Calculated properties

With GGA-PBEsol, we obtain for Sn3Sb4 in P63/m (at 1.5 GPa) (remark: doubtful: the cell's symmetry or starting geometry may have kept it from a lower structure) a volume of 27.3 Å^3/atom.
With PBE+D3(BJ), we obtain for WVS2Se2 in P-6m2, hexagonal (-1% uniaxial strain along [1-100]) a volume of 18.0 Å^3/atom.
With GGA-PBEsol, we obtain for C15 TaV2 in Fd-3m (-1% uniaxial strain along [001]) a volume of 14.6 Å^3/atom. Measurements on unstrained TaV2 (Fd-3m) find a volume of 15.29 Å³/atom (diffraction).
With PET-OMAD-S (machine-learned potential), we obtain for Sc2GaN3 in C2/m a volume of 10.6 Å^3/atom.
With PET-OMAD-S (machine-learned potential), we obtain for NbN in I41md a volume of 10.7 Å^3/atom. As measured, NbN (Fm-3m) has a volume of 10.52 Å³/atom (diffraction).
With PBE+D3(BJ), we obtain for anatase TiO2 in I41/amd a volume of 11.4 Å^3/atom. In the lab, it shows a volume of 11.17 Å³/atom (diffraction).
With GGA-PBEsol, we obtain for ordered Hf0.75Ti0.25N in Pm-3m, cubic a volume of 10.9 Å^3/atom.
With GGA-PBE, we obtain for CoAg in R-3m, rhombohedral (at 3 GPa) a volume of 14.2 Å^3/atom.
With LDA, we obtain for Nb in Fm-3m, cubic a volume of 17.7 Å^3/atom. As measured, Nb (Im-3m) has a volume of 17.98 Å³/atom (diffraction).
Calculations on chalcopyrite ZnSiAs2 with GGA-PBE yield a volume of 22.3 Å^3/atom.
With bond-order (force field), we obtain for ordered Cd0.5Zn0.5Te in P3m1, trigonal (+1.5% biaxial strain in the (0001) plane) a volume of 31.3 Å^3/atom.
With PET-OMat-S (machine-learned potential), we obtain for HfTaNb2N4 in P-6m2 (P-6m2 order with 20% unlike pairs) a volume of 11.0 Å^3/atom.
With r²SCAN, we obtain for SnGeO4 in P2/c (-2.4% biaxial strain in the (100) plane) a volume of 10.2 Å^3/atom.
Calculations on ordered InSe0.5S0.5 in R3m, rhombohedral (at 6 GPa) with PET-OMAD-S+D3(BJ) (machine-learned potential) yield a volume of 23.2 Å^3/atom.
With r²SCAN, we obtain for 2H-SiC a volume of 10.3 Å^3/atom. When SiC (P63mc) is measured, the volume is 10.34 Å³/atom (diffraction).
With PET-OMAD-S (machine-learned potential), we obtain for Mg2BePAs in P3m1, trigonal a volume of 17.6 Å^3/atom.
With PET-OMAD-S+D3(BJ) (machine-learned potential), we obtain for Pb2AlNbO6 in P4/mmm, tetragonal a volume of 11.9 Å^3/atom.
Calculations on MgLu2O4 in I4/mmm, tetragonal (at 4.5 GPa) with MACE-MPA-0+D3(BJ) (machine-learned potential) yield a volume of 10.9 Å^3/atom.
Calculations on Hf2TiSiO8 in I-4m2, tetragonal with GGA-PBEsol yield a volume of 11.4 Å^3/atom.
With WC, we obtain for NiMo in P-6m2, hexagonal a volume of 13.1 Å^3/atom.
With GGA-PBE, we obtain for Mg11La5Co6 in Cmmm, orthorhombic a volume of 22.1 Å^3/atom.
Calculations on Cs2VPbBr6 in Fm-3m, cubic with revPBE yield a volume of 37.3 Å^3/atom.
With rigid-ion Morse (force field), we obtain for Mg4Zn3O7 in R3m, rhombohedral a volume of 9.3 Å^3/atom.
With GGA-PBEsol, we obtain for PtB in P6_3/mmc, hexagonal a volume of 11.0 Å^3/atom. In the lab, PtB (P63/mmc) shows a volume of 9.91 Å³/atom (diffraction).
Calculations on ZnSnO3 in R32, rhombohedral (at 5 GPa) with SevenNet-0 (machine-learned potential) yield a volume of 11.5 Å^3/atom.
With PET-MAD-S 1.6 (machine-learned potential), we obtain for ZrTiTa2Si2 in Amm2, orthorhombic a volume of 16.8 Å^3/atom.
With PET-OMat-S (machine-learned potential), we obtain for MgLuIn3Tl3 in P-4m2, tetragonal (+0.5% biaxial strain in the (001) plane) a volume of 26.3 Å^3/atom.
Calculations on La2TiFeO6 in P4/mmm with MACE-MPA-0 (machine-learned potential) yield a volume of 12.4 Å^3/atom.
Calculations on Li2TaAsO6 in R-3, rhombohedral with GGA-PBE yield a volume of 9.9 Å^3/atom.
Calculations on MnSe in I-4m2, tetragonal with MACE-MPA-0 (machine-learned potential) (remark: doubtful) yield a volume of 26.8 Å^3/atom. In experiments on MnSe (P63mc), the volume is 24.70 Å³/atom (diffraction).
Calculations on Al2TaNbS8 in C2, monoclinic (-1.5% biaxial strain in the (001) plane) with GGA-PBEsol yield a volume of 24.1 Å^3/atom.
With PET-OMat-S (machine-learned potential), we obtain for ordered ZrSi0.75Ge0.25 in P2/m, monoclinic a volume of 18.6 Å^3/atom.